DFT results

pyrochlore-type Sc2Si2O7, (111) in-plane biaxial strain of -3% by rigid-ion Morse (force field) → V/N 9.7 Å^3/atom; vs measured: unstrained Sc2Si2O7 (C2/m): volume = 11.47 Å³/atom (diffraction)
Cd3HgZn2Te6 (P3m1) by DFT (LDA) → ΔEf -0.32 eV/atom
CoPtW2P4 (P-3m1) by hybrid DFT (HSE06) → V/N 13.9 Å^3/atom
orthorhombic CuSrO2, (010) biaxial strain, ε∥ = -3%, ε⊥ = 0 by DFT (r2SCAN) (remark: without LO-TO splitting) → ω_max(Γ) 650 cm^-1; vs measured: unstrained CuSrO2 (Cmcm): highest zone-centre phonon = 580 cm⁻¹ (single crystal, polarized far-infrared reflectivity fit)
In4PSb3 (R3m) by hybrid DFT (HSE06) → elastic Debye temperature θD 221.8 K
SnZn2SiAs4 (I-42m), (001) in-plane biaxial strain of +0.8% by hybrid DFT (HSE06) → V/N 23.6 Å^3/atom
Ga4CuAu (P4/mmm) by DFT-PBEsol → V/N 17.2 Å^3/atom
B20 SnRh by AM05 → density of states within about 0.2 eV of the Fermi energy 0.294 states/eV per atom
Al5AgNi4 (P4/mmm) by DFT-PBEsol → V/N 12.6 Å^3/atom
NiSrSO6 (P312) by r2SCAN+rVV10 → V/N 11.3 Å^3/atom
Nb2Co2GaSb (I-42d) by hybrid DFT (HSE06) → V/N 16.1 Å^3/atom
MgZnPb2As4 (I-4), +1.2% uniaxial strain along [100] by DFT-PBEsol → V/N 27.7 Å^3/atom
BiMoBaO6 (P312) by hybrid DFT (HSE06) → ΔEf -1.80 eV/atom
Sn3GeO8 (Immm) by PET-OMAD-S+D3(BJ) (machine-learned potential) → enthalpy of mixing ΔH_mix from the P42/mnm end members GeO2 and SnO2 30.11 meV atom⁻¹
AuC2N3 (Cmcm), (001) in-plane biaxial strain of -2.4% by DD-RSH-CAM (remark: doubtful: the step to a band edge, which was taken from another method's bands, may not hold here) → calculated VBM–CBM gap 4.30 eV
YbCo2 (Fd-3m), +3% biaxial strain in the (001) plane, other dimensions held by DFT (r2SCAN) → min. optical phonon freq. at Γ (imag. as negative) 101.0 cm^-1
PbSiCSn (R3m) by DFT-PBEsol → min. optical phonon freq. at Γ (imag. as negative) 17.70 cm^-1
half-Heusler SnCoV (F-43m) by DFT (r2SCAN) → ΔEf -0.11 eV/atom
NiCoGeSi3 (R3m), uniaxial strain ε = +1.6% along [0001] by SevenNet-l3i5 (machine-learned potential) → strain energy Es 1.069 meV atom⁻¹, uniaxial stress σ (positive in tension) 1.555 GPa
NiPtNb2 (I4/mmm) by PET-OMat-S (machine-learned potential) → polycrystalline shear modulus in the Voigt-Reuss-Hill approximation 83.39 GPa, Young's modulus (Voigt–Reuss–Hill average) 219.8 GPa, stiffness matrix element C11 253.3 GPa, stiffness matrix element C12 203.7 GPa, stiffness matrix element C13 138.0 GPa, stiffness matrix element C33 342.9 GPa
Hf3GeO8 (I-42m) by DFT-PBEsol → V/N 10.7 Å^3/atom
anatase TiO2 (I41/amd), under uniaxial strain of +1.5% in the [100] direction, other dimensions fixed by DFT (r2SCAN) → static dielectric constant ε0 58.7; vs measured: unstrained TiO2 (anatase, I41/amd): static permittivity = 31 (average over directions)
Al2Zn4TiSc (P4/mmm) by DFT-PBEsol (remark: without LO-TO splitting) → ω_max(Γ) 291 cm^-1
RuCuAg2 (P4mm) by DFT-PBEsol → polycrystalline transverse sound velocity 2.134 km/s, elastic Debye temperature θD 293.8 K